formula  space group  system  theory  cell volume per atom [Å^3/atom]  lab value
LiCo2Si  Fm-3m, cubic  -  SCAN  10  -
wurtzite InN  P6_3mc, hexagonal  under biaxial strain of -4.5% in the (10-10) plane  LDA  14  unstrained InN (P63mc): volume = 15.39 Å³/atom (diffraction)
ordered Cs0.5Rb0.5K2TeH  I4/mmm, tetragonal  under uniaxial strain of -3% in the [110] direction  LDA  30  -
CaCoS2O8  C2/m, monoclinic  -  HSE06  13  -
MgGaAsO  Pca2_1, orthorhombic  -  LDA  16  -
CdGeP2 chalcopyrite  -  under uniaxial strain of -1% in the [001] direction  PET-OMat-S (machine-learned potential)  23  unstrained CdGeP2 (I-42d): volume = 22.15 Å³/atom (diffraction)
CoNi2Ga3  P4/mmm, tetragonal  -  r2SCAN+rVV10  12  -
RbCa4P2As  P4/mmm, tetragonal  -  PBEsol  33  -
ordered Cd0.25Hg0.25Zn0.5Te  R3m, rhombohedral  -  PET-MAD-S 1.6+D3(BJ) (machine-learned potential)  31  -
Ti8NbVCo2  I4/mmm, tetragonal  under biaxial strain of +1% in the (001) plane  PBEsol  15  -
Mg3ZnO4  R-3m  -1% uniaxial strain along [0001]  rigid-ion Morse (force field)  9  -
YScSn2  Pm  -  r2SCAN+SOC  26  -
LaAuGa2  R-3m, rhombohedral  -  PET-OMAD-S (machine-learned potential)  21  -
La2Se2HF  P-6m2  -  SevenNet-l3i5 (machine-learned potential)  21  -
SbAlO3  R3m, rhombohedral  -  r2SCAN  11  -
YAgO2  P6_3/mmc, hexagonal  pressurized to 8 GPa  CHGNet 0.3.0 (machine-learned potential)  16  -